With WC, we obtain for an In substitutional on Al (site 4 of 5) in GaAl5P3Sb3 [Pm, no. 6] (1-in-20 replacement) a calculated largest energy gap near the Fermi level of 0.501 eV and a calculated E_gap (HOMO-LUMO) of 0.501 eV.

Calculations on S substituting for O (3-fold site) in Sr2Ta2O7 [C2/m] (1 in 21) with HISS (remark: doubtful: the cell isn't fully relaxed) yield a calculated largest energy gap near the Fermi level of 5.516 eV and a calculated E_gap (HOMO-LUMO) of 5.516 eV. Experimentally, undoped Sr2Ta2O7 (Cmcm) has a band gap of 4.6 eV.

Calculations on a Re substitutional on Ga in hexagonal InGaO3 (1-in-6 replacement) with HSE06 hybrid DFT (remark: doubtful: the moment doesn't fit the electron count, so bands are partly filled on this k-mesh) yield a calculated largest energy gap near the Fermi level of 1.636 eV, a calculated E_gap (HOMO-LUMO) of 0.000 eV, a total magnetic moment per cell of 3 μB and a maximum local spin moment of 2.614 μB. When undoped InGaO3 (β-Ga2O3 type, C2/m) is measured, the band gap is 3.3 eV (approximate).

Calculations on RuCd2C6N6 [P-31m, no. 162] with vdW-DF3-opt1 yield a calculated largest energy gap near the Fermi level of 2.596 eV and a calculated E_gap (HOMO-LUMO) of 2.596 eV.

Calculations on Cl substituting for O (site 3 of 4) in Gd2Mo3O12 [P-421m] (1 in 24) with HSE06 hybrid DFT yield a calculated largest energy gap near the Fermi level of 2.466 eV, a calculated E_gap (HOMO-LUMO) of 2.304 eV, a total magnetic moment per cell of 29 μB and a maximum local spin moment of 6.935 μB.

With DFT-LDA, we obtain for a neutral O monovacancy (site 3 of 4) in α-niobium dioxide [I41/a, no. 88] (48-atom supercell) a calculated largest energy gap near the Fermi level of 0.275 eV and a calculated E_gap (HOMO-LUMO) of 0.275 eV. Experiment gives undoped NbO2 (I41/a) a band gap of 0.88 eV.

Calculations on a neutral S monovacancy in NaRhS2 [R-3m, no. 166] (28-atom supercell) with evGW0@PBEsol yield a calculated largest energy gap near the Fermi level of 1.499 eV and a calculated E_gap (HOMO-LUMO) of 1.499 eV.

Calculations on MnCl4 [P2/c] with DD-r²SCANH yield a calculated largest energy gap near the Fermi level of 2.044 eV, a calculated E_gap (HOMO-LUMO) of 2.044 eV and a maximum local spin moment of 3.106 μB.

Calculations on BaPdTe [P-6m2, no. 187] with HSE06 hybrid DFT yield a calculated largest energy gap near the Fermi level of 0.604 eV and a calculated E_gap (HOMO-LUMO) of 0.604 eV.

With HSE06 hybrid DFT, we obtain for ordered In0.125Al0.875P0.75As0.25 [Cm, no. 8] a calculated largest energy gap near the Fermi level of 2.109 eV and a calculated E_gap (HOMO-LUMO) of 2.109 eV.

Calculations on a Fe substitutional on Ta in a sheet of HfTaS3Se (1-in-6 replacement) with r2SCAN meta-GGA yield a calculated largest energy gap near the Fermi level of 0.404 eV and a calculated E_gap (HOMO-LUMO) of 0.000 eV.

With HSE06 hybrid DFT, we obtain for a neutral P interstitial in Al6BP7 [R3m] (42-atom cell) a calculated largest energy gap near the Fermi level of 0.500 eV and a calculated E_gap (HOMO-LUMO) of 0.000 eV.

Calculations on ScBi2SbTe6 [Pm, no. 6] with HSE06+D3(BJ) yield a calculated largest energy gap near the Fermi level of 0.966 eV and a calculated E_gap (HOMO-LUMO) of 0.966 eV.

With DFT-LDA, we obtain for a Tl substitutional on Cs (4-fold site) in Cs4In2S5 [P-1, no. 2] (1-in-16 replacement) a calculated largest energy gap near the Fermi level of 2.041 eV and a calculated E_gap (HOMO-LUMO) of 2.041 eV.

Calculations on Cs2CdI4 [P21/m] with DD-RSH-CAM yield a calculated largest energy gap near the Fermi level of 5.506 eV and a calculated E_gap (HOMO-LUMO) of 5.506 eV.

Calculations on a N substitutional on O (site 1 of 6) in CoI2O6 [P21, no. 4] (1-in-24 replacement) with PBE0 (remark: doubtful) yield a calculated largest energy gap near the Fermi level of 3.118 eV. In experiments on undoped CoI2O6 (P21), the band gap is 3.7 eV (powder, optical absorption edge).

With HSE06 hybrid DFT, we obtain for Pb5SnS3Se3 [Pm, no. 6] a calculated largest energy gap near the Fermi level of 0.585 eV and a calculated E_gap (HOMO-LUMO) of 0.585 eV.

Calculations on a neutral H interstitial defect in LiSrCrF6 [P312, no. 149] (27-atom supercell) with r2SCAN meta-GGA yield a calculated largest energy gap near the Fermi level of 1.186 eV and a calculated E_gap (HOMO-LUMO) of 0.990 eV.

Calculations on a Si substitutional on P in ordered In0.5Al0.5P0.5As0.5 [P-4m2, no. 115] (1-in-8 replacement) with r²SCAN+rVV10 yield a calculated largest energy gap near the Fermi level of 1.354 eV and a calculated E_gap (HOMO-LUMO) of 0.000 eV.

With r²SCAN+rVV10, we obtain for a S substitutional on O (5-fold site) in potassium niobate [Amm2, no. 38] (dopant: S, 8.33%) (remark: doubtful: the cells may differ in a second way, such as a distortion that only some of them made, so their differences needn't come from the stated change) a calculated largest energy gap near the Fermi level of 2.129 eV and a calculated E_gap (HOMO-LUMO) of 2.129 eV.

Calculations on Zn3Ga2Ge3N8 [P-4, no. 81] with HSE06 hybrid DFT yield a calculated largest energy gap near the Fermi level of 2.724 eV and a calculated E_gap (HOMO-LUMO) of 2.724 eV.

With HSE06 hybrid DFT, we obtain for a neutral Si vacancy (site 2 of 5) in GeSi5 [P-6m2] (48-atom cell) a calculated largest energy gap near the Fermi level of 0.287 eV and a calculated E_gap (HOMO-LUMO) of 0.287 eV.

With DD-RSH-CAM, we obtain for ordered Ga0.25Al0.75N [Cc, no. 9] a calculated largest energy gap near the Fermi level of 5.410 eV and a calculated E_gap (HOMO-LUMO) of 5.410 eV. In experiments on Ga0.25Al0.75N (alloy, P63mc), the band gap is 5.2 eV (film, doped, 295 K, photoluminescence).

Calculations on a Ga substitutional on Zn in ordered Mg0.5Zn0.5TlF3 [Fm-3m, no. 225] (1-in-4 replacement) with DFT (PBEsol) yield a calculated largest energy gap near the Fermi level of 3.724 eV and a calculated E_gap (HOMO-LUMO) of 0.000 eV.